Calculated properties

With BEEF-vdW, we obtain for Pd15Th4Zn [No. 123] a ΔHf of -0.84 eV/atom. Calculations on a sulvanite-type Cu3S4Ta(1 0 0) slab [No. 215] with the study of adsorption in HSE06 (starting from r²SCAN's structures) yield a HSE06 ΔE_ads(H) of 0.91 eV. With DFT (r2SCAN), we obtain for Al3TaTi4 [No. 123] (remark: metallic, and in good metals electrons carry most of the heat) an average sound velocity vm of 3.41 km s⁻¹, a longitudinal sound velocity along the fastest direction of 6.90 km s⁻¹, a lowest elastic wave velocity along any direction of 1.87 km s⁻¹, a polycrystalline specific acoustic impedance ρv_L of 33.8 MRayl and a Cahill's glass limit of the phonon thermal conductivity at 300 K of 0.90 W m-1 K-1. Calculations on C18Hf36NiSi17 [No. 38] (no spin) with DFT (r2SCAN) yield a D_calc of 10.68 g/cm3, an atomisation energy per atom of 7.08 eV/atom and a density of states at the Fermi energy of 0.353 per eV per atom. With DFT (r2SCAN), we obtain for NiSbSe [P213] a modulus of rigidity (G) of 54 GPa and an E-modulus of 135 GPa. In the lab, Ga3Zr2 (Fdd2) shows a volume of 17.85 Å³/atom (diffraction). Calculations on Ga3Zr2 [No. 43] with r²SCAN+rVV10 yield a V/N of 17.8 Å^3/atom. With r²SCAN+U, we obtain for O32Sr16V7W [No. 123] (remark: the magnetic order is undecided) a maximum magnetic moment on an individual atom of 1.42 μB, a magnetization of 0.02 T and a FM stabilisation energy against the most favourable competing order of -48 meV per magnetic atom. Calculations on Hg6Tl [No. 123] with r²SCAN+rVV10 yield a magnetic moment per atom of 0.00 μ_B/atom. Calculations on La3Co4Si4 [I-43m] with DFT (r2SCAN) yield a bulk modulus B0 of 104 GPa. With the study of doping limits (r²SCAN, against HSE06's band edges), we obtain for Cu2O7Sr4 [No. 12] an E_pin(p-type) − E_VBM of 0.87 eV. With DFT (r2SCAN), we obtain for Ga6Mn2Sc3 [No. 62] a D_calc of 5.96 g/cm3, a signed distance to the hull of all other phases (positive above) of 4 meV per atom, an atomisation energy per atom of 3.76 eV/atom and a density of states at the Fermi energy of 0.44 per eV per atom. Experimentally, OZn (P63mc) has a bulk modulus of 141.4 GPa. With r²SCAN+rVV10, we obtain for OZn a bulk modulus B0 of 154 GPa.